Within PBEsol, Au3Ag2 (Immm) is found to have a lowest zone-center optical phonon frequency (negative if imaginary) of 49.52 cm^-1.
CuMg2Sc2 (I4/mmm) (uniaxial [100] strain of -1%) was studied in HSE03, where its V/N equals 20.9 Å³ per atom.
Within LDA, H6Na5Rb (P-62m) is found to have a heat of formation of -0.21 eV atom⁻¹.
YNbO4 (P2/c) was studied in HSE06, where its computed bandgap energy equals 4.98 eV. Experimentally, YNbO4 (C2/c) has a band gap of 4.4 eV (transmittance).
CaHfIr (P4/nmm) was studied in PBEsol, where its ρ_0λ within the basal plane equals 12.70 10⁻¹⁶ Ω m², its product of resistivity and electron mean free path along the c direction equals 38.93 10⁻¹⁶ Ω m², its isotropic Poisson ratio (VRH) equals 0.380, its polycrystalline longitudinal elastic wave velocity v_l equals 3.257 km/s, its transverse elastic wave velocity in the polycrystal equals 1.432 km/s and its Debye temperature from elastic wave velocities equals 167.3 K.
LaZn4 (I4/mmm) was studied in PBEsol, where its product of resistivity and electron mean free path along the c direction equals 12.16 10⁻¹⁶ Ω m².
Fe3Si2Ti (P-3m1) was studied in r2SCAN, where its orientationally averaged effective hole mass (harmonic average) equals 0.506 m_0, its VRH shear modulus G equals 169.8 GPa, its Young's modulus (Voigt–Reuss–Hill average) equals 417.4 GPa, its maximum phonon frequency at Γ (simulation cell) equals 368.3 cm^-1, its E_mix (ref. FeSi and FeTi, both Pm-3m) equals -191.3 meV per atom and its isotropic Poisson ratio (VRH) equals 0.229.
Ge7Si (P-4m2) (at 8 gigapascals) was studied in Tersoff (force field), where its V/N equals 20.5 Å³ per atom.
Ga6Se5S (P3m1) (+0.8% uniaxial strain along [1-100]) was studied in HSE06+D3(BJ), where its V/N equals 23.2 Å³ per atom.
Within r2SCAN, Al3As2P (I-4m2) ((001) biaxial strain, ε_∥ = +2%, ε_⊥ = 0) is found to have an average nearest-neighbor distance ⟨d_NN⟩ of 2.452 Å, a shortest As–X distance (X in the first shell) of 2.478 Å and a d_max from As to its first coordination shell of 2.479 Å.
MgS4SeZn4 (R3m) was studied in LDA (remark: doubtful: it includes the strain energy of another functional's geometry), where its heat of formation equals -0.89 eV atom⁻¹.
Cd4SnSiO8 (I-4) (on the lattice of Zn4SnSiO8) was studied in r2SCAN+D3(BJ)-ATM, where its lowest zone-center optical phonon frequency (negative if imaginary) equals 15.51 cm^-1.
Within r2SCAN, B1 chromium monocarbide (remark: doubtful; without LO-TO splitting) is found to have a highest Γ-point phonon frequency of 435 cm^-1.
Se3TeZn4 (I-42m) was studied in PBEsol, where its K_0 equals 61 GPa.
MgBe2P2 (P-3m1) was studied in HSE06, where its computed bandgap energy equals 1.28 eV.
SnTi3 (Pm-3m) (-1.6% equibiaxial strain in (001)) was studied in HSE06, where its V/N equals 17.6 Å³ per atom.